[DFT-PBE] GaScO3 in Cm, monoclinic: formation enthalpy = -2.61 eV/atom
[DFT-PBEsol] Zn5Ca in P6/mmm, hexagonal: formation enthalpy = -0.23 eV/atom; vs experiment: formation enthalpy = -138.1 kJ/mol (ξ)
[MACE-MPA-0 (machine-learned potential)] Ba5Si3 in P4/ncc: formation enthalpy = -0.34 eV/atom; vs experiment: formation enthalpy = -339 kJ/mol, or -0.439 eV per atom (give or take 0.054, by Knudsen effusion)
[PET-MAD-S 1.6+D3(BJ) (machine-learned potential)] SnTiZr2N4Cl4 in Fmm2, orthorhombic: formation enthalpy = -1.60 eV/atom
[PBE+D3(BJ)] Pt3Se4Te2 in P3m1, trigonal, 2D sheet, 1L: formation enthalpy = -0.30 eV/atom
[DFT-PBEsol] Ga3AlTe4, 2D sheet: formation enthalpy = -0.24 eV/atom
[DFT-PBE] Mn2PtNi9 in P4/mmm: formation enthalpy = -0.09 eV/atom
[PET-OMat-S (machine-learned potential)] CuMn4 in R-3m, rhombohedral: formation enthalpy = 0.08 eV/atom
[DFT-r2SCAN] MgSb2O6 in P42/mnm, tetragonal: formation enthalpy = -1.95 eV/atom; vs experiment: formation enthalpy = -1733 kJ/mol (at 298 K, from the Gibbs energy and entropy)
[DFT-PBE] InCs6As3 in P21/m, monoclinic: formation enthalpy = -0.39 eV/atom
[r2SCAN+D3(BJ)] Ga3InSe3S in P3m1, trigonal (remark: doubtful: it includes the strain energy of another functional's geometry): formation enthalpy = -0.67 eV/atom
[DFT-PBEsol] tetragonal SrTiO3 in I4/mcm: formation enthalpy = -3.28 eV/atom; vs experiment: SrTiO3 (Pm-3m): formation enthalpy = -1672.4 kJ/mol (298 K)